Simulation summary

r2SCAN+D3(BJ)-ATM run on SnCdCuAgSeS3 in No. 1, -1.5% equibiaxial strain in (010) finished: E(ε) − E(0) = 2.321 meV atom⁻¹, mean biaxial stress (tension positive) = -1.063 GPa
WC+SOC run on GaSc2N3 in No. 139 finished: theoretical Eg = 0.36 eV
mTASK run on CuGeNO in No. 59 (remark: doubtful) finished: direction-averaged hole mass mh (harmonic mean) = 1.668 m₀
GW (G₀W₀@LDA) run on rock-salt ZnO in Fm-3m finished: theoretical smallest direct gap = 3.789 eV; vs observed: ZnO (P63mc): band gap 3.37 eV (powder, 10 K, photoluminescence)
AM05 run on Zn2Au2LaB in No. 123, lattice fixed to that of LaRh2Zn2B finished: density of electronic states g(E) within roughly 0.2 eV on either side of the Fermi level = 0.530 states/eV per atom
HSE06 run on Ti2Sr3GeO9 in No. 164 finished: cell volume per atom = 11.5 Å^3/atom
PBEsol run on Ga2BiSbSe8 in Cmmm finished: density of electronic states g(E) within roughly 0.4 eV on either side of the Fermi level = 0.739 states/eV per atom
MACE-MPA-0 (machine-learned potential) run on Ni6Ge2Si in P-6 finished: formation energy from the elements = -0.38 eV atom⁻¹